Computed values

* Ba3Y4O9 (space group R3): PET-MAD-S 1.6 (machine-learned potential) (remark: doubtful) cell volume per atom 17 Å³ per atom
* UCo2Ge2 (space group I4/mmm), (001) biaxial strain, ε = +2.4%: DFT (PBEsol) (remark: doubtful) density of states N(E) averaged over approximately EF ± 0.2 eV 1.670 states/eV per atom, spin polarisation near the Fermi level 66.49 %, largest atomic spin magnetic moment 1.535 μB, E_strain 8.563 meV atom⁻¹
* Zn3Hg3Se5Te (space group P3m1): DFT (PBEsol) D_calc 6.897 g/cm3, average distance from each atom to its closest neighbor 2.535 Å, unit-cell parameter a 4.195 Å, c-axis length 20.86 Å, average Zn-site bond length (4 nearest neighbors) 2.517 Å
* GaAl6Sb4As3 (space group R3m), (0001) biaxial strain, ε = -1.5%: DFT (PBEsol) hole effective mass (harmonic mean over directions) 0.180 m_e, E_strain 4.956 meV atom⁻¹, average of the two in-plane principal stresses (tension taken as positive) -2.018 GPa
* NaUO3 (space group Pm-3m): LDA+U cell volume per atom 16 Å³ per atom [experiment: NaUO3 (Pnma): volume 14.11 Å³/atom (diffraction)]
* HfTa2Zn3 (space group P4/mmm): SOGGA11 (remark: without LO-TO splitting) highest-frequency Γ mode without LO–TO splitting 189 1/cm
* Sn2NiF6 (space group P-3), spins alternating (10-10) planes: B3LYP magnetic moment 0.0 μB/atom
* perovskite RbCaH3, (001) biaxial strain, ε = +1.6%: PET-OMat-S (machine-learned potential) cell volume per atom 19 Å³ per atom [experiment: unstrained RbCaH3 (Pm-3m): volume 18.80 Å³/atom (diffraction)]